ZB indium phosphide by PBEsol → VRH shear modulus G 31.99 GPa, VRH-averaged elastic modulus E 82.64 GPa, second-order elastic constant C11 93.25 GPa, second-order elastic constant C12 52.50 GPa, second-order elastic constant C44 43.30 GPa, ν (Hill average) 0.292; vs expt.: shear modulus = 33 GPa, Young's modulus = 89 GPa, C11 = 102.2 GPa (single crystal, 298 K), C12 = 57.6 GPa (cubic ZnS structure), C44 = 46 GPa, Poisson's ratio = 0.36
TiSi3C4 (P-4m2), +2% biaxial strain in the (001) plane, other dimensions held by HSEsol → calculated lowest direct bandgap 2.217 eV
akimotoite (magnesium metasilicate), pressurized to 3 GPa by BLYP (remark: doubtful) → hole effective mass m_h* harmonically averaged over directions 2.563 m0
ordered AlAs0.5Sb0.5 (P-4m2), +2% equibiaxial strain in (001) by PBEsol+SOC → softest optical mode frequency at q = 0 (negative if unstable) 75.96 cm-1
C3Nb2Ti (Immm) by WC → calculated electronic band gap 0.0 eV
hexagonal zinc selenide by r2SCAN → volume 23 A^3/atom; vs expt.: volume = 22.39 Å³/atom (diffraction)
TiS (P-6m2) by MACE-MPA-0 (machine-learned potential) → volume 15 A^3/atom; vs expt.: TiS (R-3m): volume = 14.86 Å³/atom (diffraction)
LaAl2Ge2 (P-3m1) by PBEsol → volume 22 A^3/atom; vs expt.: volume = 22.43 Å³/atom (diffraction)